| crystal | space group | system | functional | remark | result | lab value |
|---|---|---|---|---|---|---|
| CaTiO3 | R3m | - | GW (G0W0 from PBE) | - | theoretical band gap 4.06 eV | CaTiO3 (orthorhombic perovskite, Pnma): band gap = 3.5 eV |
| MgGeO3 (magnesium metagermanate) | Cm | [100] axis strained uniaxially by +0.5% | DFT-r2SCAN | doubtful: the result may have an error that comes from the set-up or the analysis | longest distance from O to its first shell of neighbours 2.158 Å | - |
| RbAu4Tl6 | P-6m2 | - | PBEsol+D3 | doubtful | density of states within about 0.4 eV of the Fermi level 0.377 states/eV per atom | - |
| Ti2Nb2CN3 | Pmmm | [010] axis strained uniaxially by -1% | PET-OMAD-S (machine-learned potential) | - | volume 10.1 Å³/atom | - |
| Be2PI | P3m1 | - | PET-OMat-S+D3(BJ) (machine-learned potential) | - | shear modulus (Hill average) 20.06 GPa; Young's modulus (Hill average) 51.91 GPa; elastic constant C11 136.1 GPa; elastic constant C12 47.51 GPa; elastic constant C13 7.92 GPa; elastic constant C33 46.83 GPa | - |
| L12 Pt3In | - | - | DFT-r2SCAN | - | density of states at the Fermi level 0.755 states/eV per atom; mean Fermi velocity 4.110 10⁵ m/s | - |
| beta-quartz germania | P6222 | - | DFT (LDA) | doubtful: it includes the strain energy of another functional's geometry | formation energy -1.75 eV/atom | GeO2 (phase not stated): formation enthalpy = -536.8 kJ/mol (298 K) |
| TaSiAs | P4/nmm | under biaxial strain of +1% in the (001) plane | DFT (LDA) | - | density of states within about 0.2 eV of the Fermi level 0.259 states/eV per atom; energy relative to the unstrained cell 3.446 meV/atom; mean in-plane stress, positive in tension 3.576 GPa | - |
| SnGeS3Se | P1 | under biaxial strain of +3% in the (001) plane | HSE06@PBE | - | theoretical smallest direct gap 2.916 eV | - |
| LiAuF6 | R-3 | +1.6% biaxial strain in the (0001) plane, other dimensions held | DFT-r2SCAN | - | energy relative to the unstrained cell 0.882 meV/atom; mean in-plane stress, positive in tension 0.673 GPa | - |
| ramsdellite manganese dioxide | Pnma | under biaxial strain of -1.5% in the (001) plane | DFT-PBE | - | lattice constant a 9.153 Å; lattice constant b 2.827 Å; lattice constant c 4.699 Å; density 4.749 g/cm³; mean distance to the nearest neighbour 1.884 Å; shortest distance from O to its first shell of neighbours 1.877 Å | MnO2 (Pnma): a = 9.273, b = 2.864, c = 4.522 Å (298 K, time-of-flight neutron powder diffraction, on the paper's own axes); unstrained MnO2 (ramsdellite, Pnma): density = 4.83 g/cm³ (measured specific gravity) |
| MgCu4Sn | F-43m | [110] axis strained uniaxially by +1.5% | DFT-r2SCAN | - | theoretical band gap 0.00 eV | - |
| MoS2 | - | sheet, -1.5% uniaxial strain along a shortest lattice vector | DFT-r2SCAN | without LO-TO splitting | highest zone-center phonon 473 cm-1 | - |
| SiPb | Pm-3m | - | PW91 | - | density of states within about 0.2 eV of the Fermi level 0.617 states/eV per atom | - |
| CoPt2Ni | Pmm2 | - | DFT-PBE | - | density 15.59 g/cm³; mean distance to the nearest neighbour 2.543 Å; lattice constant a 2.692 Å; lattice constant b 3.745 Å; lattice constant c 5.364 Å; mean distance from the Pt site to its 12 nearest neighbours 2.700 Å | - |
| CdZnTe2 | R3m | +1% uniaxial strain along [11-20] | MACE-MPA-0 (machine-learned potential) | - | energy relative to the unstrained cell 0.420 meV/atom; uniaxial stress, positive in tension 0.403 GPa | - |
| InGaN2 | Cm | +1.5% uniaxial strain along [010] | DFT-PBE | - | electron effective mass 0.05 m_e | - |
| Mg2Tl3As3 | P4mm | - | r2SCAN+rVV10 | doubtful | density of states within about 0.2 eV of the Fermi level 0.337 states/eV per atom | - |
| In2GaAl4P7 | Imm2 | under biaxial strain of -1% in the (001) plane | MACE-MPA-0 (machine-learned potential) | - | volume 22.1 Å³/atom | - |
| HfMo2N3 | C2/m | +1.6% biaxial strain in the (010) plane | DFT-PBEsol | - | longest distance from Mo to its first shell of neighbours 2.254 Å; strain normal to the (010) plane -1.190 % | - |
| Sr2TiRuO6 | I4/m | +0.8% biaxial strain in the (001) plane | DFT-PBEsol | - | volume 11.9 Å³/atom | - |
| Cs2LiInI6 | P4/mmm | at 1 GPa | DFT-PBEsol | - | lattice constant a 5.803 Å; lattice constant c 11.49 Å; density 4.930 g/cm³; mean distance to the nearest neighbour 3.062 Å; shortest distance from Li to its first shell of neighbours 2.902 Å; longest distance from Li to its first shell of neighbours 2.952 Å | - |
| AlB2N3 | Cmc21 | at 8 gigapascals | optB88-vdW | - | electron effective mass 0.90 m_e | - |
| rock-salt lead selenide | - | - | DFT-PBEsol | - | Poisson's ratio (Hill average) 0.264; longitudinal speed of sound in a polycrystal 3.352 km/s; transverse speed of sound in a polycrystal 1.899 km/s; elastic Debye temperature 206.1 K | Poisson's ratio = 0.29 (rock salt, ultrasonic sound velocity), longitudinal speed of sound = 3200 m/s (300 K, ultrasonic pulse-echo), transverse speed of sound = 1750 m/s (300 K, ultrasonic pulse-echo), Debye temperature = 138 K (200 K, calorimetric) |